PBE+D3 predicts that rhombohedral SrSbSe3 (R-3) has a V/N of 32.5 Å3/atom.

In experiments on unstrained BN (F-43m), the volume is 5.91 Å³/atom (diffraction). DFT (PBE) predicts that c-BN (+1.5% biaxial strain parallel to (111)) has a V/N of 6.1 Å3/atom.

DFT (PBE) gives Ir2PtNiSi4 (Pm) a V/N of 14.3 Å3/atom.

DFT (PBEsol) gives trigonal TiCoNiSi6 (P3m1) (under uniaxial strain of +2% in the [1-100] direction) a strain energy of 2.295 meV per atom and a σ (uniaxial, tension positive) of 2.978 GPa.

PBEsol+D3(BJ) predicts that monoclinic In2Ga2As3Sb (Pm) (ε_biax = +3% in the (001) plane, all other strains zero) has a strain energy of 19.15 meV per atom and a direction-averaged in-plane stress σ_ip (positive for tension) of 3.776 GPa.

DFT (PBEsol) predicts that cubic GdPtHgMg (F-43m) has a net magnetization of 1.78 Bohr magnetons per atom.

DFT (PBEsol) predicts that NiCu (Pmmn) (+1.5% biaxial strain in the (001) plane) has a V/N of 11.1 Å3/atom.

DFT (PBEsol) gives trigonal NbSi5C6 (P3m1) a DOS near E_F (about ±0.4 eV) of 0.203 states/eV per atom.

MACE-MPA-0 (machine-learned potential) predicts that tetragonal NaNbO3 (P4/mbm) has an energy relative to the Cmcm phase of 4.55 meV per atom.

DFT (PBEsol) gives orthorhombic WMoO6 (Amm2) (+1% biaxial strain parallel to (001)) (remark: without LO-TO splitting) a highest optical phonon frequency at Γ of 938 cm⁻¹.

GFN1-xTB (tight binding) predicts that orthorhombic Ga3PAs2 (Pmm2) (+1% biaxial strain parallel to (100)) has a V/N of 23.8 Å3/atom.

DFT (PBEsol) predicts that hexagonal Ti3Co3SnSi2 (P-62m) has a V/N of 13.7 Å3/atom.

DFT (PBEsol) gives trigonal PtCu2 (P-3m1) a formation energy of -0.08 eV/atom.

GFN1-xTB (tight binding) predicts that δ-TiN (+0.75% biaxial strain parallel to (110)) has a lowest Γ-point phonon frequency excluding acoustic modes (imaginary reported as negative) of 263.9 cm⁻¹.

Experiment gives LuH2 (Fm-3m) a highest zone-centre phonon of 1200 cm⁻¹ (powder, Raman spectroscopy). r2SCAN meta-GGA predicts that fluorite-type LuH2 (remark: without LO-TO splitting) has a highest optical phonon frequency at Γ of 1226 cm⁻¹.

DFT (PBEsol) predicts that tetragonal InH2F (P4/mmm) (-0.5% biaxial strain parallel to (001)) has a unit-cell edge length a of 3.747 Å, a cell parameter along the c axis of 4.304 Å, a ρ_calc of 3.733 g/cm3, a ⟨d_NN⟩ of 1.943 Å, a d_min(In–first shell) of 1.874 Å and a distance from In to its farthest first-shell neighbor of 1.874 Å.

HSE06@PBE gives Ag5FCl4 (I4/mmm) a calculated direct band gap of 2.674 eV.

Measurements on Au (Fm-3m) find a C44 of 42 GPa (cubic, single crystal, 296.5 K), a Poisson's ratio of 0.42 (fcc, as drawn), a longitudinal speed of sound of 3240 m/s, or 3.24 km/s (293 K, hard drawn), a transverse speed of sound of 1200 m/s (293 K, hard drawn) and a Debye temperature of 170 K (3-layer polytype, calorimetric, Debye curve fitted where Cm = half of 3R). DFT (PBE) predicts that Au (Fm-3m) has an elastic tensor component C44 of 26.46 GPa, a Hill-averaged Poisson ratio of 0.437, a longitudinal sound velocity v_l (polycrystalline) of 3.009 km/s, a transverse acoustic velocity v_T in polycrystalline form of 1.008 km/s and a Debye temperature Θ_D from the average sound velocity of 130.4 K.

AM05 gives tetragonal Hf2ZrSnS8 (I-42m) (remark: doubtful: it includes the strain energy of another functional's geometry) a formation energy of -1.05 eV/atom.

r2SCAN meta-GGA predicts that monoclinic MgCdZn2S4 (Cm) has a calculated VBM–CBM gap of 2.59 eV.

DFT (PBEsol) predicts that tetragonal Ca2ZrPbO6 (P4/mmm) (remark: doubtful) has a m_h* (harmonic average over directions) of 0.623 mₑ.

DFT (PBEsol) gives monoclinic Ni8GeSi7 (Pm) (ε_biax = +2% in the (100) plane, all other strains zero) a DOS near E_F (about ±0.4 eV) of 0.284 states/eV per atom, a strain energy of 12.20 meV per atom and a direction-averaged in-plane stress σ_ip (positive for tension) of 7.776 GPa.

DFT (PBEsol) predicts that tetragonal ZrO2 (P4_2/nmc) ([110], [001] shear strain component = +2.25%) has a strain energy of 0.563 meV per atom and a shear stress component of 0.720 GPa.

DFT-LDA gives tetragonal LaVO4 (+1% biaxial strain parallel to (100)) an effective mass of electrons of 1.06 mₑ.

r2SCAN meta-GGA gives monoclinic Al2B4N5Sb (Cm) (remark: doubtful: the cells may differ in a second way, such as a distortion that only some of them made, so their differences needn't come from the stated change) a DOS near E_F (about ±0.4 eV) of 0.080 states/eV per atom.

rev-vdW-DF2 gives rhombohedral ZrSnPtSe6 (R3) (+1.6% biaxial strain parallel to (0001)) a unit-cell edge length a of 6.620 Å, a cell parameter along the c axis of 17.86 Å, a ρ_calc of 6.460 g/cm3, a ⟨d_NN⟩ of 2.593 Å, a d_min(Sn–first shell) of 2.739 Å and a distance from Sn to its farthest first-shell neighbor of 2.768 Å.

PET-OMat-S (machine-learned potential) predicts that In5Al2N7 (C2) (remark: without LO-TO splitting) has a highest optical phonon frequency at Γ of 652 cm⁻¹.

DFT (PBE) predicts that Ta2Ru2RhCo3 (C2/m) has a DOS near E_F (about ±0.2 eV) of 0.975 states/eV per atom.

AM05 gives cubic HfNF (F-43m) an effective mass of electrons of 1.07 mₑ.

DFT (PBEsol) predicts that stishovite (SiO2) (P42/mnm) (+3% uniaxial strain along [110]) has a ⟨ε_⊥⟩ of -0.254 %.

DFT (PBEsol) gives TaIrCo2 (P4/mmm) (at 15 GPa) a DOS near E_F (about ±0.2 eV) of 0.762 states/eV per atom and an average electron speed at the Fermi level of 3.303 10⁵ m/s.

r2SCAN meta-GGA predicts that orthorhombic PdTiSi2 (Pmn2_1) (constrained to the PdNiSi2 lattice) has a calculated VBM–CBM gap of 0.00 eV.